crystal, symmetry, method, remark, result, measured
chalcopyrite AlAgS2, -, r²SCAN+D4, -, unit-cell parameter a 5.709 angstrom; c-axis lattice parameter 10.293 angstrom, "a = 5.707, c = 10.28 Å (chalcopyrite, 298 K)"
AlCr2C MAX phase, -, DFT (LDA), -, unit-cell parameter a 2.790 angstrom; c-axis lattice parameter 12.477 angstrom, "a = 2.862, c = 12.832 Å (AlCr2C type)"
tetragonal LuLiF4, -, HSE06+D3, -, unit-cell parameter a 5.086 angstrom; c-axis lattice parameter 10.515 angstrom, "a = 5.132, c = 10.59 Å (scheelite type)"
CuSm2BaO5, Pnma, DFT-PBEsol, -, unit-cell parameter a 12.280 angstrom; unit-cell parameter b 5.716 angstrom; c-axis lattice parameter 7.247 angstrom, "a = 12.405, b = 5.744, c = 7.283 Å (diffraction, on the paper's own axes)"
double perovskite WZnBa2O6, -, revPBE, -, unit-cell parameter a 8.262 angstrom, a = 8.122 Å (experimental value quoted from Iwakura et al.)
Li2SO4·H2O, P21, PBE0, -, unit-cell parameter a 5.498 angstrom; unit-cell parameter b 4.864 angstrom; c-axis lattice parameter 8.200 angstrom; β angle 107.35 degrees, "a = 5.448, b = 4.834, c = 8.141 Å (single crystal, 90 K, single-crystal X-ray diffraction, on the paper's own axes)"
tetragonal TlS, I4/mcm, revTPSS, -, unit-cell parameter a 7.773 angstrom; c-axis lattice parameter 6.858 angstrom, "a = 7.79, c = 6.79 Å (tetragonal)"
Pb2KCl5, P21/c, r²SCAN-L, it relaxed far from the starting structure, unit-cell parameter a 8.843 angstrom; unit-cell parameter b 7.962 angstrom; c-axis lattice parameter 12.548 angstrom; β angle 89.99 degrees, -
L21 VRu2Si, -, r²SCAN0, -, unit-cell parameter a 5.867 angstrom, -
Bi2MnTe4, R-3m, BEEF-vdW, -, unit-cell parameter a 4.396 angstrom; c-axis lattice parameter 42.844 angstrom, "a = 4.334, c = 40.91 Å (diffraction)"
SrN2O6, Pa-3, HSE06+D3, -, unit-cell parameter a 7.743 angstrom, "a = 7.83 Å (G2_1 type, cubic)"
Ta5Ge3, I4/mcm, HSEsol, -, unit-cell parameter a 6.575 angstrom; c-axis lattice parameter 11.939 angstrom, "a = 6.599, c = 12.01 Å (α)"